crystal; space group; case; functional; remark; result; measured
tin diselenide; -; 2D slab; SCAN; -; theoretical electronic band gap 1.04 eV; -
Li5In4; P-3m1, no. 164; uniaxially strained by +2.4% along [11-20]; r2SCAN; -; "unit-cell parameter a 4.749 angstrom; c-axis length 8.834 angstrom; density 4.684 g cm⁻³; maximum distance from In to its first-shell neighbors 3.539 angstrom; average transverse strain -0.410 %"; -
hexagonal BaVSe3; P63/mmc; +2% biaxial strain in the (0001) plane; r2SCAN; -; net magnetic moment μ 0.20 μ_B/atom; -
Na2Mg5Sn3; I4/mmm, no. 139; -; WC; -; average DOS within approximately ±0.2 eV of the Fermi level 0.326 states/eV per atom; -
Si; C2/m; +3.6% uniaxial strain along [100]; GFN1-xTB (tight binding); -; volume 23.3 Å3/atom; unstrained Si (Fd-3m): volume 20.02 Å³/atom (298 K, diffraction)
TiSi; Cmmm; +0.8% uniaxial strain along [001]; LDA; -; volume 13.8 Å3/atom; -
ordered Sn0.5Si0.5O2; F-43m, no. 216; pressure: 5 GPa; B3LYP; -; theoretical lowest direct bandgap 5.303 eV; -
BiSbTe3; Cm, no. 8; pressure: 1 GPa; vdW-DF-cx; doubtful; average DOS within approximately ±0.2 eV of the Fermi level 0.070 states/eV per atom; -
Cd2ZnTe3; P3m1, no. 156; biaxially strained by -1.2% in the (0001) plane; PBEsol; -; volume 31.7 Å3/atom; -
zinc telluride; -; biaxially strained by +2.4% in the (001) plane; PET-OMat-S (machine-learned potential); without LO-TO splitting; maximum zone-center phonon frequency (no LO-TO splitting) 161 cm⁻¹; unstrained ZnTe (zinc blende, F-43m): highest zone-centre phonon 177 cm⁻¹ (single crystal, 300 K, off-resonance Raman)
Ni2CuSn; F-43m, no. 216; pressure: 4 GPa; PBE; -; theoretical electronic band gap 0.00 eV; -
B2 ScPt; Pm-3m, no. 221; -; MS2; doubtful; "average DOS within approximately ±0.2 eV of the Fermi level 0.492 states/eV per atom; Fermi velocity averaged over the Fermi surface 8.771 10⁵ m/s"; -
Li2CdTa2O7; I4/mmm, no. 139; -; MACE-MPA-0 (machine-learned potential); -; ΔHf -2.51 eV atom⁻¹; -
ordered Hf0.5Ti0.5O2; P21/m, no. 11; pressure: 1.5 GPa; GLLB-SC; doubtful; direction-averaged hole mass mh (harmonic mean) 1.646 mₑ; -
VReS3Se; P3m1, no. 156; constrained to the SnReS3Se lattice; PBE+D3(BJ); -; "average nearest-neighbor distance 2.449 angstrom; mean bond length between the V site and its 6 nearest neighbours 2.460 angstrom"; -
TaMo2ReS8; P2/m, no. 10; pressure: 3 GPa; r2SCAN+D3(BJ); -; volume 17.1 Å3/atom; -
TaNbW2; P2/m; -; MACE-MPA-0 (machine-learned potential); -; "isotropic shear modulus μ (Hill approximation) 92.81 GPa; Hill-averaged Young's modulus 251.5 GPa"; -
ordered Hf0.5Zr0.5O2; P-4m2, no. 115; uniaxial strain ∥ [110]: +3%, transverse dimensions constant; vdW-DF2; doubtful; direction-averaged hole mass mh (harmonic mean) 1.549 mₑ; -
BaSc2TiO6; R32, no. 155; -; rSCAN; -; CBM effective mass 1.07 mₑ; -
Ti3ReS8; P-6m2, no. 187; pressure: 0.5 GPa; PBEsol; -; maximum local spin moment 0.177 μB; -
Al3GaN4; Pm-3m; +2.25% biaxial strain in the (001) plane; LDA; -; theoretical electronic band gap 1.37 eV; Al0.75Ga0.25N (alloy, wurtzite, P63mc): band gap 5.25 eV (film, 300 K, deep-UV photoluminescence)
NaGaSe2; I-42d, no. 122; -; HSEsol; -; theoretical lowest direct bandgap 2.701 eV; -
In5GaSe6; -; 2D slab, biaxial strain ε∥ = -0.75%; GLLB-SC; -; CBM effective mass 0.20 mₑ; -
D022 niobium trialuminide; I4/mmm, no. 139; -; r2SCAN; without LO-TO splitting; maximum zone-center phonon frequency (no LO-TO splitting) 368 cm⁻¹; -